Computed values

crystal & space group & theory & calculated E_gap [eV] & experiment \\
\hline
AgBiP2S6 & P-1, no. 2 & HSE06+D3 & 1.97 & band gap 1.7 eV (powder, 295 K, diffuse reflectance) \\
CeB2C2 & P4/mbm, no. 127 & r²SCAN+rVV10 & 0.00 & - \\
CsS3 & P-1 & HSE06 hybrid DFT & 2.50 & - \\
PbAsO3Cl & R-3, no. 148 & HSE06+D3 & 4.32 & - \\
ordered Ba0.5Ca0.5Se & R-3m, no. 166 & HSE06 hybrid DFT & 2.70 & - \\
YSF (yttrium sulfofluoride) & P63mc, no. 186 & r²SCAN+D4 & 2.87 & - \\
Ga2S3 & I-4m2 & HSE06+D3 & 2.44 & Ga2S3 (α): band gap 3.42 eV (77 K, transmission and reflectivity) \\
cubic double perovskite strontium aluminum tantalate & - & HSE06 hybrid DFT & 5.23 & - \\
Tl3AsSe3 (thallium arsenic selenide) & R3m, no. 160 & HSE06 hybrid DFT & 1.27 & band gap 1.3 eV \\
LiGaO2 (lithium metagallate) & Pna21, no. 33 & HSE06 hybrid DFT & 5.12 & band gap 5.2 eV \\
CuScSe2 & P3m1 & DD-r²SCANH with spin-orbit coupling & 1.36 & - \\
orthorhombic germanium(II) sulfide & Pnma, no. 62 & HSE06 hybrid DFT & 1.71 & band gap 1.59 eV (single crystal, room-temperature absorption) \\